## Pt3Yb2 (R-3m)
r2SCAN meta-GGA results
density: 15.16 g/cm^3
decomposition energy (negative if stable): 179 meV atom⁻¹
atomization energy per atom: 5.19 eV/atom
electronic DOS g(E_F): 1.36 per eV per atom

## MoNaRb2F6 (Fm-3m)
r2SCAN+U results
volume: 16 Å3/atom
lab value: volume = 16.08 Å³/atom (diffraction)

## CdMo2As2 (R-3)
r2SCAN+rVV10 results
shear modulus μ: 28.7 GPa
elastic modulus (E): 76.7 GPa

## YBr3 (R-3)
HSE06 hybrid DFT results
calculated E_g (direct): 5.22 eV

## Pb2Lu2K2F (I4/mmm)
r2SCAN meta-GGA results
volume: 31 Å3/atom

## ZnCaF4 (P2/c)
r2SCAN meta-GGA results
total magnetic moment per atom: 0.0 Bohr magnetons per atom

## Mn2Se2S (C2/m)
r2SCAN meta-GGA results
density: 4.90 g/cm^3
decomposition energy (negative if stable): 49 meV atom⁻¹
atomization energy per atom: 3.70 eV/atom
electronic DOS g(E_F): 0.29 per eV per atom

## Co3W2Ta2 (P6/mmm)
r2SCAN meta-GGA results
calculated E_g: 0.0 eV

## Pb3Mo2F12 (R3)
GGA-PBEsol results
enthalpy of formation: -2.2 eV/atom

## UEu2P3 (Immm)
r2SCAN meta-GGA results
remark: the magnetic order is undecided
max. atomic moment: 6.58 μ_B
volume magnetization μ_0M: 1.17 T
modulus of the electron spin polarization P(E_F): 100 %
min(E_non-FM) − E_FM: 2 meV per magnetic atom

## Rh2InI7 (Fdd2)
r2SCAN+rVV10 results
density: 6.23 g/cm^3
decomposition energy (negative if stable): 114 meV atom⁻¹
atomization energy per atom: 2.77 eV/atom

## ReO3Br (Cm)
r2SCAN+rVV10 results
calculated E_g (direct): 1.53 eV

## Ba3Ag2O4Br (P4/mmm)
r2SCAN+rVV10 results
density: 6.18 g/cm^3
atomization energy per atom: 4.52 eV/atom
electronic DOS g(E_F): 0.09 per eV per atom

## SrLaCoTiO6 (R-3)
r2SCAN+U results
total magnetic moment per atom: 0.0 Bohr magnetons per atom

## GaMnSc (P-62m)
r2SCAN meta-GGA results
max. atomic moment: 3.79 μ_B
volume magnetization μ_0M: 0.00 T
modulus of the electron spin polarization P(E_F): 0.0 %
min(E_non-FM) − E_FM: -112 meV per magnetic atom

## Ba2FeUO6 (Fm-3m)
r2SCAN+U results
enthalpy of formation: -3.0 eV/atom

## Zn6NiCa2 (R-3m)
GGA-PBE results
total magnetic moment per atom: 0.0 Bohr magnetons per atom

## CuGeSeI (P3m1)
r2SCAN+rVV10 results
total magnetic moment per atom: 0.0 Bohr magnetons per atom

## Au (Im-3m)
r2SCAN meta-GGA results
enthalpy of formation: 0.0 eV/atom

## PdClF (Pc)
r2SCAN+rVV10 results
volume: 17 Å3/atom

## In2BaO2S2 (P-6m2)
HSE06 hybrid DFT results
calculated E_g (direct): 3.18 eV

## Al3OsRe4 (P4/mmm)
r2SCAN meta-GGA results
shear modulus μ: 144.2 GPa
elastic modulus (E): 366 GPa

## PdBF7 (P3m1)
r2SCAN meta-GGA results
enthalpy of formation: -2.0 eV/atom

## HgSc2Se4 (Fd-3m)
HSE06 hybrid DFT results
calculated E_g: 0.5 eV